DFT results

With PBE+U, we obtain for ureyite (NaCrSi2O6) an elastic constant C33 of 271 GPa, an elastic constant C44 of 67.0 GPa and an elastic constant C66 of 90.2 GPa.
Calculations on carlinite (thallium(I) sulfide) with optB86b-vdW yield a theoretical E_g of 0.95 eV. As measured, Tl2S (R3) has a band gap of 1.12 eV (anti-CdI2-type superstructure, optical absorption).
Calculations on Cr3C2 (chrome carbide) (space group Pnma, #62) with vdW-DF-cx yield an isotropic modulus of rigidity of 181 GPa, an E_iso of 462 GPa, a ν_iso of 0.275, an elastic constant C11 of 518 GPa, an elastic constant C12 of 236 GPa and an elastic constant C13 of 246 GPa. Experimentally, Cr3C2 (Pnma) has a shear modulus of 182 GPa (polycrystal, ultrasonic interferometry), a Young's modulus of 400 GPa (orthorhombic, approximate value) and a Poisson's ratio of 0.28.
With vdW-DF3-opt2, we obtain for rock-salt YbSe (space group Fm-3m) an isotropic modulus of rigidity of 42.9 GPa, an E_iso of 103 GPa, a ν_iso of 0.201, an elastic constant C11 of 155 GPa, an elastic constant C12 of 8.8 GPa and an elastic constant C13 of 8.8 GPa.
Calculations on marcasite-type ruthenium diphosphide with r2SCAN+D4 yield a theoretical smallest valence-to-conduction band separation at the same k-point of 1.13 eV.
With PBE+U, we obtain for scheelite-type CaMoO4 (space group I41/a) (remark: without LO-TO splitting) a highest optical phonon frequency at Γ of 863 cm-1. Experiment gives it a highest zone-centre phonon of 879 cm⁻¹ (spontaneous Raman).
Calculations on VMoO5 (vanadyl molybdate) (space group P4/n, #85) with r2SCAN+rVV10 (remark: in its own antiferromagnetic order) yield a total magnetic moment per atom of 0.00 μ_B/atom.
With MS2, we obtain for Pd2ZrGa (space group Fm-3m, #225) a ΔH_f of -0.76 eV atom⁻¹.